Formula, Symmetry, Theory, Remark, Calculated band gap [eV], lab value
monoclinic Ce3 Rb2 S6, C2/m, hybrid DFT (HSE06), -, 1.4, -
Nb2Mn3Fe, C2, DFT (r2SCAN), -, 0.0, -
BaSr2VF8, P2/m, hybrid DFT (HSE06), -, 3.5, -
RbAlW2O8, P-3m1, hybrid DFT (HSE06), -, 6.3, -
monoclinic C₆H₁₀Ba₂O₁₂S₂, P2₁/m, r²SCAN+rVV10, -, 3.9, -
Ba2SrO3, P-3m1, GW (G0W0@r²SCAN), -, 4.3, -
Ir2Cu3, R-3m, DFT (r2SCAN), -, 0.0, -
monoclinic S5 Ta1, P2₁/m, hybrid DFT (HSE06), -, 0.0, -
BaAg2SnTe4, I222, r²SCAN+rVV10, -, 0.0, -
tetragonal Al1 B2 Co5 Sc2, P4/mbm, DFT (r2SCAN), -, 0.0, -
rhombohedral La₂NiMnO₆, -, GW (G0W0@r²SCAN), -, 2.7, La2NiMnO6 (P21/c): band gap = 1.4 eV
trigonal Br6 Sr1 Tb1 Tl1, P-31c, r²SCAN+rVV10, 4f levels left out, 4.0, -
Co2Ni4Zn, C2/m, DFT (r2SCAN), -, 0.0, -
tetragonal Ce3 N6 Ti2, I4/mmm, hybrid DFT (HSE06), -, 1.3, -
triclinic Na4 S5 Si2, P-1, hybrid DFT (HSE06), -, 4.2, -
NH4H2PO4, P212121, hybrid DFT (HSE06), -, 7.2, NH4H2PO4 (I-42d): optical gap = 6.8 eV (approximate one-photon absorption edge)